Calculated properties

Task: estimate the SCAN result for Ta2Sn in P6_3/mmc, No. 194.
Answer: volume 18.5 A^3/atom

Task: estimate the MACE-MPA-0 (machine-learned potential) result for TaNbW2 in P2/m, No. 10 (+1% isotropic strain within the (001) plane).
Answer: volume 17.1 A^3/atom

Q: What does PET-MAD-S 1.6 (machine-learned potential) give for aluminum sulfide (Al2S3) in R-3c, No. 167 (+1.5% isotropic strain within the (0001) plane)?
A: The volume is 17.6 A^3/atom.

Q: What does PBEsol give for Al6PAs5 in P3m1?
A: The volume is 22.5 A^3/atom.

Task: estimate the PBEsol result for rhombohedral barium titanate (-1% isotropic strain within the (0001) plane).
Answer: volume 12.6 A^3/atom
As measured, unstrained BaTiO3 (R3m) has a volume of 12.84 Å³/atom (diffraction).

Task: estimate the AM05 result for Hg4ZnS2Se3 in Imm2, No. 44.
Answer: volume 26.6 A^3/atom

Task: estimate the PET-OMat-S (machine-learned potential) result for Ba2OS in R-3m (-1% biaxial strain in the (0001) plane).
Answer: volume 27.0 A^3/atom

Q: What does AM05 give for TaZrPt2Te8 in P2/m, No. 10 (remark: doubtful: it relaxed to a cell whose proportions differ from the given one's by over 8%)?
A: The volume is 27.7 A^3/atom.

Task: estimate the PBE result for BaPbTi2O6 in Pmm2 (+1.5% biaxial strain in the (100) plane).
Answer: volume 14.2 A^3/atom

Task: estimate the PBE result for HfSi2O6 in C222, No. 21 (at 3 GPa).
Answer: volume 16.6 A^3/atom

Task: estimate the PBEsol result for MnS in Cmc21.
Answer: volume 19.4 A^3/atom
As measured, MnS (F-43m) has a volume of 21.95 Å³/atom (diffraction).

Task: estimate the r2SCAN result for PbMg4SeTe4 in R3m, No. 160.
Answer: volume 34.3 A^3/atom

Q: What does PBEsol give for ScInGa2O6 in R3 (-1.2% uniaxial strain along [1-100])?
A: The volume is 10.9 A^3/atom.

Q: What does PBE+D3(BJ) give for Sn2S2SeTe in P3m1, No. 156?
A: The volume is 24.7 A^3/atom.

Task: estimate the PET-OMat-S (machine-learned potential) result for LaOs3Si2 in P6/mmm, No. 191 (+2% uniaxial deformation along [11-20]).
Answer: volume 17.2 A^3/atom

Task: estimate the PBE result for BaCaRe2H18 in P-3m1 (+2.4% uniaxial strain along [0001]).
Answer: volume 9.4 A^3/atom

Task: estimate the PET-MAD-S 1.6 (machine-learned potential) result for Sr2OTe in R-3m.
Answer: volume 25.9 A^3/atom

Q: What does PET-OMat-S (machine-learned potential) give for cubic CsSnI3 in Pm-3m?
A: The volume is 50.0 A^3/atom.
In the lab, CsSnI3 (Pnma) shows a volume of 43.59 Å³/atom (300 K, diffraction).

Q: What does r2SCAN give for AgVS3 in R3c, No. 161?
A: The volume is 18.9 A^3/atom.

Q: What does PET-OMat-S (machine-learned potential) give for bismuth antimonide (BiSb) in R3m, No. 160?
A: The volume is 34.3 A^3/atom.

Q: What does PET-MAD-S 1.6 (machine-learned potential) give for Ca2Ge in Fm-3m?
A: The volume is 30.9 A^3/atom.
In the lab, Ca2Ge (P63mc) shows a volume of 31.39 Å³/atom (diffraction).

Q: What does MACE-MPA-0 (machine-learned potential) give for Hf5SiN8 in R-3m, No. 166 (at 5 GPa)?
A: The volume is 12.1 A^3/atom.

Task: estimate the PBE result for ZrGa2 in Fddd, No. 70.
Answer: volume 18.8 A^3/atom
In the lab, ZrGa2 (Cmmm) shows a volume of 17.69 Å³/atom (diffraction).

Task: estimate the PBEsol result for MgCaO2 in R-3m.
Answer: volume 11.4 A^3/atom

Task: estimate the PBEsol result for Mg4As2S in P-6m2, No. 187 (ordered P-6m2 structure with 50% unlike-atom pairs).
Answer: volume 26.7 A^3/atom

Task: estimate the SevenNet-l3i5 (machine-learned potential) result for B2 RuNb in Pm-3m, No. 221.
Answer: volume 16.2 A^3/atom
When it is measured, the volume is 16.14 Å³/atom (diffraction).

Q: What does PBE give for β′-AgZn in Pm-3m, No. 221 (+1% uniaxial deformation along [111])?
A: The volume is 16.2 A^3/atom.
Experiment gives unstrained AgZn (Pm-3m) a volume of 15.72 Å³/atom (diffraction).

Task: estimate the LDA result for Fe in Im-3m.
Answer: volume 10.4 A^3/atom
Experiment gives it a volume of 11.78 Å³/atom (298 K, diffraction).

Task: estimate the PET-OMAD-S (machine-learned potential) result for SnGeSi2O8 in P1, No. 1 (+0.75% uniaxial deformation along [001]).
Answer: volume 17.9 A^3/atom

Q: What does PBEsol give for TaNbN2 in P-6, No. 174 (-0.5% isotropic strain within the (0001) plane)?
A: The volume is 11.2 A^3/atom.

Q: What does LAK give for rhodium (Rh)?
A: The volume is 14.5 A^3/atom.
Experimentally, it has a volume of 13.75 Å³/atom (diffraction).

Q: What does GFN1-xTB (tight binding) give for zirconium diselenide (ZrSe2) in P2_1/c, No. 14?
A: The volume is 23.3 A^3/atom.